| compound | space group | case | theory | remark | average volume per atom [Å3/atom] | experiment |
|---|---|---|---|---|---|---|
| tiemannite (mercury selenide) | - | - | LDA | - | 28.1 | volume 28.07 Å³/atom (diffraction) |
| TaVN2 | P-6m2 | -1% biaxial strain in the (0001) plane | PET-OMAD-S (machine-learned potential) | - | 9.4 | - |
| Cu3In2GaSe6 | P-4m2 | +1% biaxial strain in the (001) plane | PBEsol | - | 23.4 | - |
| orthorhombic RePtS2Te2 | Imm2 | +2% biaxial strain parallel to (100) | PET-OMat-S (machine-learned potential) | - | 25.1 | - |
| rhombohedral VTiCN | R3m | - | AM05 | - | 9.1 | - |
| CuPt-ordered GaAs0.5Sb0.5 | - | pressure: 6 GPa | PBE | - | 24.6 | - |
| tetragonal ordered Zr0.5Ti0.5N | P4/mmm | - | SevenNet-0 (machine-learned potential) | - | 11.1 | - |
| monoclinic titanium tungsten oxide TiWO5 | Cc | +2.4% biaxial strain parallel to (100) | PBE | - | 12.2 | - |
| gamma-indium monoselenide | R3m | - | vdW-DF2 | - | 34.1 | - |
| gamma-TiAl | P4/mmm | - | SCAN | - | 16.0 | - |
| hexagonal beryllium (Be) | P6_3/mmc | +1.6% biaxial strain parallel to (0001) | PBEsol | - | 8.1 | unstrained Be (P63/mmc): volume 8.11 Å³/atom (diffraction) |
| InGaPSb | R3m | - | PBE | - | 28.4 | - |
| hcp Rb | P63/mmc | - | MACE-MPA-0 (machine-learned potential) | - | 94.8 | Rb (Im-3m): volume 87.10 Å³/atom (5 K, diffraction) |
| cubic Ti-Nb-Ru compound TiNbRu4 | F-43m | - | MACE-MPA-0 (machine-learned potential) | - | 15.5 | - |
| monoclinic CrTiCN | Cm | - | PET-OMat-S (machine-learned potential) | - | 9.4 | - |
| MnCoSn2O6 | R3 | +1.5% biaxial strain in the (0001) plane | PBE | not the ground state | 12.1 | - |